Calculated properties

orthorhombic ordered Al₁.₅Ga₀.₅SbBi [Fmm2, no. 42] by r2SCAN => harmonic average of the effective mass of holes over crystal directions 0.082 m0, highest zone-center phonon frequency of the computed cell 318.9 1/cm, E_mix (ref. Ga₂SbBi and Al₂SbBi, both P-4m2) 3.552 meV atom⁻¹
α-quartz SiO2 [P3221], +1% biaxial strain in the (0001) plane by PET-OMAD-S (machine-learned potential) => V/N 13 Å^3/atom; vs observed: unstrained SiO2 (P3221): volume 12.54 Å³/atom (diffraction)
Ga2Se5 [I4/m] by PBEsol => B_0 26 GPa
orthorhombic Pb₃Co₂Mn [Cmmm, no. 65] by HSE06 => calculated energy band gap 0.0 eV